[GW (G0W0 from PBE)] antifluorite Rb2S (space group Fm-3m), at 2 GPa: calculated Eg (direct) = 4.436 eV
[PBE] cubic Ru3Ta (space group Pm-3m): atomic volume = 14.8 Å^3/atom
[r²SCAN] tetragonal HfO2 (space group P42/nmc): atomic volume = 10.9 Å^3/atom [experiment: HfO2 (P21/c): volume 11.53 Å³/atom (diffraction)]
[PET-MAD-S 1.6 (machine-learned potential)] nickeline (AsNi) (remark: without LO-TO splitting): ω_max(Γ) = 295 1/cm
[MS2] wurtzite AsGa (space group P63mc), -1.5% biaxial strain in the (0001) plane: atomic volume = 22.4 Å^3/atom [experiment: unstrained AsGa (F-43m): volume 22.59 Å³/atom (diffraction)]
[PBE] rhombohedral Ge5Si9 (space group R3m) (remark: without LO-TO splitting): ω_max(Γ) = 482 1/cm
[PBEsol] monoclinic Cu4Ni3 (space group C2/m), +1.5% uniaxial strain along [010]: maximum distance from Ni to its first-shell neighbors = 2.525 Å, ⟨ε⊥⟩ = -0.496 %
[PBEsol] trigonal Cd5S2Se4Zn (space group P3m1): ΔEf = -0.58 eV/atom
[revPBE] tetragonal O2SeSrTa (space group P4/mmm): calculated energy band gap = 0.00 eV
[PBE] tetragonal Ni (space group I4/mmm): lattice parameter along the a axis = 2.488 Å, unit cell dimension c = 3.500 Å
[PBE] WO3 (space group P4/nmm), -3% biaxial strain in the (001) plane, other dimensions held (remark: without LO-TO splitting): ω_max(Γ) = 1137 1/cm
[PET-OMAD-S (machine-learned potential)] hexagonal P4Si3 (space group P63/m): atomic volume = 21.2 Å^3/atom
[PBE+D3(BJ)] trigonal S5Se3W4 (space group P3m1), -0.5% biaxial strain in the (0001) plane: effective mass of electrons = 0.52 m_0
[PBEsol] Si4C3Ge (space group Cm), -1.5% uniaxial strain along [100]: lattice parameter along the a axis = 12.13 Å, lattice constant b = 3.201 Å, unit cell dimension c = 5.758 Å, ρ = 3.678 g/cm^3, average distance from each atom to its closest neighbor = 1.950 Å, shortest Si–neighbor distance in the first coordination shell = 1.883 Å
[PBEsol] BaMn2As2 (space group I4/mmm), -0.5% biaxial strain in the (001) plane: calculated energy band gap = 0.00 eV [experiment: unstrained BaMn2As2 (I4/mmm): band gap 0.86 eV (single crystal, infrared transmission)]
[PBEsol] Ga3AlO6 (space group R3), +3.6% uniaxial strain along [11-20], other dimensions held: average distance from each atom to its closest neighbor = 1.924 Å, shortest O–neighbor distance in the first coordination shell = 1.890 Å, maximum distance from O to its first-shell neighbors = 2.156 Å
[PBE+rVV10L] tetragonal AgCsO (space group I4/mmm), at 6 GPa: calculated energy band gap = 1.13 eV
[SevenNet-0 (machine-learned potential)] In3Ga2P3As2 (space group R3m), at 3 GPa: atomic volume = 24.1 Å^3/atom
[PBE] tetragonal AsMgNa (space group P4/nmm), +1.5% uniaxial strain along [001], other dimensions held (remark: doubtful): mean high-frequency relative permittivity = 8.745
[revPBE] MnSe2 (space group Pa-3): net magnetic moment μ = 0.35 μB per atom [experiment: MnSe2 (P-3m1): saturation moment per atom 1.3 μB (monolayer, film, approximate, MBE-grown on GaSe-seeded GaAs)]
[PBEsol] monoclinic Al2BiO8Ta (space group P2): atomic volume = 10.4 Å^3/atom
[PET-MAD-S 1.6 (machine-learned potential)] cubic HfO4Ti (space group F-43m), +0.5% biaxial strain in the (001) plane: atomic volume = 26.9 Å^3/atom
[PBE+D3] tetragonal Ca4SeTe3 (space group P-4m2): atomic volume = 36.4 Å^3/atom
[HSEsol] trigonal GeO4Ti (space group P312): calculated Eg (direct) = 5.784 eV
[PBEsol] tetragonal F2Sn, +2% biaxial strain in the (001) plane: lowest q = 0 optical phonon frequency ν_opt (minus sign if imaginary) = 42.86 1/cm, mean high-frequency relative permittivity = 3.585, orientationally averaged refractive index in the long-wavelength limit = 1.893, birefringence Δn (ne − no) = 0.006
[rVV10] rhombohedral AlCu (space group R-3m), +1.2% uniaxial strain along [0001]: average DOS within approximately ±0.2 eV of the Fermi level = 0.308 states/eV per atom, average Fermi velocity = 9.692 10⁵ m/s, E_strained − E_unstrained = 1.311 meV/atom
[r²SCAN] tetragonal LaPbSc (space group I4/mmm): elastic modulus C33 = 115.6 GPa, elastic modulus C44 = 19.98 GPa
[r²SCAN] trigonal CSi3 (space group P3m1), +2.4% biaxial strain in the (0001) plane, other dimensions held (remark: doubtful): E_strained − E_unstrained = 14.22 meV/atom
[r²SCAN] orthorhombic AlHf2LiO6 (space group Pmm2): atomic volume = 12.5 Å^3/atom
[PBE+D3(BJ)] trigonal MoReS4 (space group P-3m1), on the lattice of TaMoS4: average distance from each atom to its closest neighbor = 2.406 Å, average distance from the Re site to its 6 nearest neighbors = 2.396 Å
[LDA] CaF2-type NiSi2, +3.6% shear strain between [001] and [110]: calculated energy band gap = 0.00 eV
[PBE] La6Mn4Pd13 (space group Im-3m): ΔEf = -0.61 eV/atom